Computed values

FeTi2O5 [#63], (001) surface, t_film = 10.0 Å
functional: HLE16
magnetic moment per atom: 0.5 μB/atom

V2CoNi5 [#139]
functional: BEEF-vdW
magnetic moment per atom: 0.1 μB/atom

Fe2Pd5 [#15], (001) surface, t_film = 10.5 Å
functional: HISS
magnetic moment per atom: 1.2 μB/atom

orthorhombic BaVS3, (110) surface, t_film = 5.7 Å
functional: DFT-PBEsol
magnetic moment per atom: 0.1 μB/atom

TaMn2Si [#225]
functional: DFT-HSE06
magnetic moment per atom: 0.2 μB/atom

ZrCo2Al [#225], (110) surface, t_film = 4.2 Å
functional: DFT (LDA)
magnetic moment per atom: 0.0 μB/atom

FeNi4Al [#12], (100) surface, t_film = 15.2 Å
functional: DFT-r2SCAN
magnetic moment per atom: 0.8 μB/atom

CaMnFeGe2 [I-4m2]
functional: DFT (LDA)
magnetic moment per atom: 0.6 μB/atom

CrSeBr [P3m1]
functional: rVV10
magnetic moment per atom: 1.0 μB/atom

VPd6CuAu [#8]
functional: DFT-PBEsol
magnetic moment per atom: 0.1 μB/atom

Co5Pd2 [#12]
functional: PBEsol+SOC
magnetic moment per atom: 1.3 μB/atom

MnFe2Ga [#225], (110) surface, t_film = 7.9 Å
functional: DFT-PBEsol
remark: not the ground state
magnetic moment per atom: 0.9 μB/atom

CsTiTe2 [#15], (001) surface, t_film = 11.8 Å
functional: r2SCAN+D3(BJ)
magnetic moment per atom: 0.2 μB/atom

VGa3 [#139], (100) surface, t_film = 3.7 Å
functional: r2SCAN+SOC
magnetic moment per atom: 0.7 μB/atom

beta-Co
functional: PBEsol+SOC
magnetic moment per atom: 1.6 μB/atom
expt.: saturation moment per atom = 1.74 μB (fcc, saturation magnetization)

MnCo4 [#87], (110) surface, t_film = 7.7 Å
functional: DFT-r2SCAN
magnetic moment per atom: 2.2 μB/atom

YMn2B2 [#139], (100) surface, t_film = 6.9 Å
functional: DFT-PBEsol
magnetic moment per atom: 0.7 μB/atom

Co8Ga [#139]
functional: DFT-HSE06
magnetic moment per atom: 1.5 μB/atom

ScMnGe [#129], (100) surface, t_film = 9.5 Å
functional: BEEF-vdW
magnetic moment per atom: 0.7 μB/atom

BaRuO3 [#74]
functional: DFT-r2SCAN
remark: doubtful
magnetic moment per atom: 0.4 μB/atom
expt.: BaRuO3 (3C cubic perovskite, Pm-3m): saturation moment per atom = 0.16 μB

FeCoSb4 [P2/m], (110) surface, 8.4 Å film
functional: DFT-PBEsol
remark: doubtful
magnetic moment per atom: 0.1 μB/atom

Fe6Co [#139], (110) surface, t_film = 4.0 Å
functional: DFT-PBEsol
magnetic moment per atom: 2.5 μB/atom

GdScGe [#139]
functional: MS0
magnetic moment per atom: 2.7 μB/atom
expt.: net moment = 2.37 μB/atom (from the magnetisation at 70 kOe)

FeCo2 [#12], (001) surface, t_film = 7.9 Å
functional: WC
magnetic moment per atom: 2.1 μB/atom